NaAsSe2 (Pbca), on the r2SCAN+rVV10 structure
functional: r2SCAN0
calculated least direct gap: 2.42 eV
lab value: NaAsSe2 (Pc): band gap 1.75 eV (powder, optical absorption edge)

gallium tin selenide (Ga$_4$SnSe$_7$) (Pc), using the r2SCAN-rVV10 relaxed structure
functional: G0W0 from PBE
calculated least direct gap: 2.83 eV
lab value: band gap 2.55 eV (monoclinic, single crystal)

cubic BaZrO3 (Pm-3m), on the r2SCAN structure
functional: DD-RSH-CAM with spin-orbit coupling
calculated least direct gap: 6.09 eV
lab value: smallest direct gap 4.86 eV (cubic perovskite, UV-visible transmittance)

cubic BaTiO$_3$
functional: r2SCAN0
calculated least direct gap: 4.36 eV
lab value: band gap 3.41 eV (thermal gap from high-temperature equilibrium conductivity (above 600 C), conductivity minimum vs PO2)